Calculated properties

- KBaAg4 [P6/mmm]: r2SCAN V/N 29.6 Å^3/atom
- La2AuP2O [C2/m]: r2SCAN+rVV10 V/N 20.9 Å^3/atom
- ThMn2H6 [Imm2]: r2SCAN V/N 9.0 Å^3/atom
- TlGa2ClF6 [Pc]: r2SCAN V/N 15.2 Å^3/atom
- Au3In3P4 [R3m]: r2SCAN+rVV10 V/N 22.7 Å^3/atom
- TaXeF7 [P21]: r2SCAN+D4 V/N 19.2 Å^3/atom
- KBaTa2S6 [P-6m2]: r2SCAN+rVV10 V/N 23.6 Å^3/atom
- U2OsC3 [Immm]: r2SCAN V/N 13.7 Å^3/atom
- delafossite LuAgO2 [R-3m]: r2SCANh V/N 15.6 Å^3/atom
- Li5Cr3O8 [C2]: r2SCAN V/N 8.3 Å^3/atom
- Ba3MgS4 [I-43m]: r2SCAN V/N 27.3 Å^3/atom
- TiCl3 (titanous chloride) [C2]: r2SCAN+U+rVV10 V/N 23.3 Å^3/atom; vs measured: TiCl3 (R-3): volume = 24.04 Å³/atom (diffraction)